compound  space group  system  theory  result  experiment
gallium sesquitelluride  Imm2, #44  -  r2SCAN+rVV10  electron effective mass for density of states calculations 0.72 mₑ; lightest principal electron mass 0.16 mₑ; largest principal value of the conduction-band effective mass tensor 0.79 mₑ; vertical energy gap from the conduction band edge to the next band up 0.25 eV; valence-band DOS effective mass 1.06 mₑ; m_h* along the lightest direction 0.25 mₑ  Ga2Te3 (α, cubic, F-43m): electron mass 0.39 m_e, hole mass 0.23 m_e
AlTeBr3Cl4  R3  -  r2SCAN+D4  E_f -1.06 eV/atom  -
SmRh3B2  P6/mmm, #191  -  isotropic Eliashberg theory in r2SCAN  T_c (iso. Eliashberg, r2SCAN) 4.0 K  -
Ce3Te4  I-43d  -  r²SCAN  maximum on-site magnetic moment 1.23 Bohr magnetons; magnetisation μ_0M 0.20 T; magnitude of the spin polarisation of the Fermi-level density of states 98 %; energy advantage of parallel spin alignment over the best alternative arrangement 17 meV per magnetic atom  ordered moment 0.66 μB (for Ce, 1.5 K, neutron powder diffraction)
Li2SeI6  C2/m  -  r2SCAN+rVV10  mean atomic volume 36.2 Å³/atom  -
NbGa2Al  I4/mmm, #139  -  r²SCAN  density 6.93 g/cm^3; energy above the convex hull of competing phases 51 meV per atom; atomization energy per atom 4.30 eV/atom; N(E_F) 0.14 per eV per atom  -
LiNi2Al4  R-3m, #166  -  r²SCAN  electron-phonon resistivity at 300 K 6.0 micro-ohm cm  -
Y2CI  P63/mmc  -  r²SCAN  magnetic moment per atom 0.00 μB/atom  -
LiBeSi2P  P3m1, #156  start: HSE06  GW (G₀W₀@HSE06)  computed bandgap energy 1.60 eV  -
Cd2P2Se6  R-3  -  r²SCAN  electronic contribution to the dielectric constant 6.96  -
barium hydride nitride  R-3m, #166  -  r2SCANh  magnetic moment per atom 0.00 μB/atom  -
wolframite-type scandium orthoniobate  P2/c, #13  -  r2SCAN+rVV10  mean atomic volume 11.5 Å³/atom  -
NaCa3N  P3m1, #156  -  PBEsol, from the Fermi surface  mean intraband plasma frequency 2.95 eV  -
Mg9Se8I2  P-3m1, #164  -  r²SCAN  magnetic moment per atom 0.00 μB/atom  -
SnGeTe2  Cm, #8  -  r2SCAN+rVV10  magnetic moment per atom 0.00 μB/atom  -
Ba4SnS4F4  I-42m, #121  -  HSE06  computed bandgap energy 3.79 eV  -
BeInGaSe4  I-4, #82  -  HSE06  computed bandgap energy 2.47 eV  -
Ag2ZnTiS4  I-4, #82  -  r2SCAN+rVV10  mean atomic volume 21.5 Å³/atom  -
La2O2(CO3)  Cmcm  -  r2SCAN+D4  mean atomic volume 14.3 Å³/atom  -
K6HfTi2O9  Amm2  -  r²SCAN  magnetic moment per atom 0.00 μB/atom  -
Lu2B2N  R-3m  no spin  r²SCAN  mean atomic volume 12.0 Å³/atom  -
ThHf2B6  P6/mmm, #191  -  r²SCAN  electron-phonon resistivity at 300 K 8.6 micro-ohm cm  -
Li2RuSi  F-43m, #216  -  r²SCAN  magnetic moment per atom 0.00 μB/atom  -
Nb2BC  Cmcm, #63  -  GGA-PBE  E_f -0.67 eV/atom  -